DFT results

| compound | symmetry | system | observed | method | remark | result |
|---|---|---|---|---|---|---|
| fluorite-type PtSn2 | #225 | - | - | PET-OMat-S (machine-learned potential) | without LO-TO splitting | highest optical phonon frequency at Γ 129 cm⁻¹ |
| TlGaSSe | - | isolated sheet | - | DFT (PBE) | - | calculated energy gap 0.49 eV |
| SnGe3O8 | #71 | uniaxially strained by +0.8% along [010] | - | PBE+D3(BJ) | - | hole eff. mass (directional harmonic avg.) 1.359 m_0 |
| SnSi6C5Ge2 | #160 | - | - | rev-vdW-DF2 | - | unit cell dimension a 3.216 Å; c lattice constant 66.98 Å; crystal density 4.090 g cm⁻³; mean nearest-neighbour distance 2.030 Å |
| aluminum trichloride | #12 | biaxial ε_∥ = +1.5%, (001) plane | - | HSE06 hybrid DFT | - | calculated E_g^dir 6.673 eV |
| In2GaPAs2 | #71 | under 2 GPa pressure | - | PET-OMat-S (machine-learned potential) | - | atomic volume 21.0 Å3/atom |
| Mn2SeSO8 | #38 | biaxially strained by +2% in the (001) plane, cell otherwise fixed | - | DFT (PBE) | - | magnetization M 0.83 Bohr magnetons per atom |
| Sn2TiNbO6 | #123 | - | - | rSCAN | - | DOS near E_F (about ±0.2 eV) 0.274 states/eV per atom |
| Cu6AsPO8 | #195 | - | - | SevenNet-l3i5 (machine-learned potential) | without LO-TO splitting | highest optical phonon frequency at Γ 904 cm⁻¹ |
| In3GaP4 | #25 | biaxially strained by +3% in the (001) plane, cell otherwise fixed | - | PBE+D3(BJ) | - | hole eff. mass (directional harmonic avg.) 0.108 m_0 |
| MgZnO2 | #160 | biaxial ε_∥ = -1%, (10-10) plane | MgZnO2 (alloy, P63mc): band gap = 4.5 eV (film) | DFT (PBE) | - | calculated E_g^dir 1.623 eV |
| Mg5S4Se | #160 | - | - | r2SCAN meta-GGA | - | hole eff. mass (directional harmonic avg.) 0.752 m_0 |
| magnesium dioxide | #166 | - | - | PET-OMAD-S (machine-learned potential) | - | atomic volume 10.0 Å3/atom |
| defect chalcopyrite cadmium gallium telluride | - | - | - | PW91 | - | hole eff. mass (directional harmonic avg.) 0.207 m_0 |
| bismuth indate | #155 | - | - | PBE0@PBE | - | calculated energy gap 3.52 eV |
| Si3C2Ge | #119 | - | - | PBEsol+D3 | - | atomic volume 13.1 Å3/atom |
| Zn6SSe5 | #156 | - | - | HSE06+D3(BJ) | - | calculated energy gap 2.37 eV |
| Sc2PN | #123 | - | - | DFT (PBE) | - | elastic tensor component C33 263.2 GPa; elastic tensor component C44 80.84 GPa; Hill-averaged Poisson ratio 0.205; speed of sound (longitudinal, polycrystalline) 8.194 km/s; polycrystalline shear wave velocity 4.989 km/s; Debye temperature Θ_D from the average sound velocity 660.5 K |
| ZrTi3MoN5 | #160 | biaxial ε_∥ = -0.8%, (0001) plane | - | DFT (PBEsol) | - | unit cell dimension a 2.998 Å; c lattice constant 37.78 Å; crystal density 6.789 g cm⁻³; mean nearest-neighbour distance 2.122 Å; d_min(Zr–first shell) 2.220 Å; longest center-to-vertex distance in the Zr coordination polyhedron 2.240 Å |
| SbVTe4 | #31 | - | - | r2SCAN+rVV10 | - | calculated energy gap 0.00 eV |
| Hg2Ga | #189 | - | - | DFT (PBEsol) | - | formation energy 0.05 eV per atom |
| cubic Sr2NiWO6 | Fm-3m | - | - | mBJ | doubtful | CBM effective mass 3.32 m_0 |
| C15 MgZn2 | #227 | - | - | DFT (PBE) | - | DOS near E_F (about ±0.2 eV) 0.252 states/eV per atom |
| YAl2GaN4 | #139 | - | - | MACE-MPA-0 (machine-learned potential) | without LO-TO splitting | highest optical phonon frequency at Γ 717 cm⁻¹ |